DFT results

Experiment gives BaF2 (Fm-3m) a bulk modulus of 58.38 GPa (fluorite, single crystal, 298 K, adiabatic, from single-crystal constants, ultrasonic pulse). DFT-PBE gives fluorite-type barium fluoride a bulk modulus of 54 GPa.
MACE-MPA-0 (machine-learned potential) gives Ba8Bi4OH2 in I4/mmm a bulk modulus of 27 GPa.
DFT (LDA) gives Al2SbAs in P-4m2 a bulk modulus of 64 GPa.
DFT-r2SCAN predicts that AsIn₅P₄ in I4̄ has a bulk modulus of 66 GPa.
Measurements on unstrained CdI2 (CdI2 type, P-3m1) find a bulk modulus of 18.04 GPa (298 K, isothermal, Hill average from single-crystal constants, Brillouin scattering). rVV10 gives CdI2 in P42/nmc (on the lattice of HgI2) a bulk modulus of 17 GPa.
In experiments on NbP (I41md), the bulk modulus is 207 GPa (synchrotron XRD in a diamond anvil cell). DFT-PBEsol predicts that niobium phosphide in I4₁md has a bulk modulus of 202 GPa.
SevenNet-0 (machine-learned potential) predicts that ZrHf5N6 in C2/m has a bulk modulus of 275 GPa.
Experimentally, Ru (P63/mmc) has a bulk modulus of 320.8 GPa (300 K). DFT-PBEsol predicts that ruthenium metal in Fm3̄m has a bulk modulus of 344 GPa.
In the lab, unstrained HgS (α (cinnabar), P3121) shows a bulk modulus of 19.4 GPa (298 K). MACE-MPA-0 (machine-learned potential) predicts that mercuric sulfide in F4̄3m (cell parameters taken from HgSe) has a bulk modulus of 26 GPa.
DFT-r2SCAN predicts that Ba2ScSbO6 in Fm-3m has a bulk modulus of 154 GPa.
As measured, Pt (phase not stated) has a bulk modulus of 278 GPa (measurement temperature between 1 and 300 K). MEAM (force field) predicts that hexagonal close-packed platinum has a bulk modulus of 288 GPa.
MACE-MPA-0 (machine-learned potential) predicts that In2GaSb3 in I-4m2 has a bulk modulus of 44 GPa.